crystal, symmetry, case, method, remark, result, expt.
SbInSe2, Cm, -, DFT (r2SCAN), doubtful, effective mass of electrons 0.25 mₑ, -
In2Ti6O, Fm-3m, -, DFT (PBEsol), -, longitudinal wave speed cL in a polycrystal 5.848 km/s; polycrystalline transverse sound velocity 3.019 km/s; ΘD (elastic) 402.5 K, -
BiLiKCs, R3m, -, DFT (PBEsol), -, C44 3.36 GPa; Voigt-Reuss-Hill Poisson ratio ν_VRH 0.235; longitudinal wave speed cL in a polycrystal 1.916 km/s; polycrystalline transverse sound velocity 1.127 km/s; ΘD (elastic) 106.8 K, -
zinc-blende mercuric telluride, -, uniaxially strained by +3% along [111], DFT (PBEsol), -, volume per atom 35 Å³/atom, unstrained HgTe (F-43m): volume = 33.70 Å³/atom (diffraction)
CuSrLiF6, P312, -, PBEsol+SOC, -, maximum site-projected spin moment 1.081 Bohr magnetons; max. abs. orbital moment on a single atom 0.095 Bohr magnetons, -
Nb2LuYO8, Cm, -, DFT (PBEsol), -, bulk modulus K 150 GPa, -
SnAgSc, Imm2, at the lattice parameters of ScAgGa, hybrid DFT (HSE06), -, calculated bandgap 0.0 eV, -
NaInGeF6, P312, -, DFT-LDA, doubtful: it relaxed to a cell whose proportions differ from the given one's by over 8%, effective mass of electrons 0.61 mₑ, -
Nb2HfN, P4/nmm, -, hybrid DFT (HSE06), without LO-TO splitting, top zone-centre optical mode 545 1/cm, -
HgZn3Sr4As4, P1, -, MACE-MPA-0 (machine-learned potential), -, E_form -0.7 eV per atom, -
trirutile-type magnesium tantalate, -, uniaxially strained by +1.6% along [110], hybrid DFT (HSE06), -, calculated bandgap 4.4 eV, "MgTa2O6 (P42/mnm): optical gap = 4.28 eV (at an unstated temperature, from the absorption edge in transmission, on a single crystal)"
GaAlIn2As2Sb2, Pm, -, DFT (PBEsol), -, lowest optical-branch frequency at the BZ center (negative for an imaginary mode) 40.40 1/cm, -
Al2GaInSb4, Amm2, -, DFT (PBEsol), -, ΘD (elastic) 246.2 K, -
TaO, P4/nmm, +1.2% uniaxial strain along [001], AM05, -, "mean density of states in a window of roughly ±0.2 eV centred on EF 0.595 states/eV per atom; Fermi velocity averaged over the Fermi surface 4.302 10⁵ m/s; strain energy 1.442 meV per atom; σ (uniaxial, tension positive) 2.998 GPa", -
PbBaS2, Pm, -, DFT (PBEsol), -, calculated Eg (direct) 1.175 eV, -
CoRuTa, P63/mmc, uniaxially strained by -3% along [0001], MACE-MPA-0 (machine-learned potential), without LO-TO splitting, top zone-centre optical mode 242 1/cm, -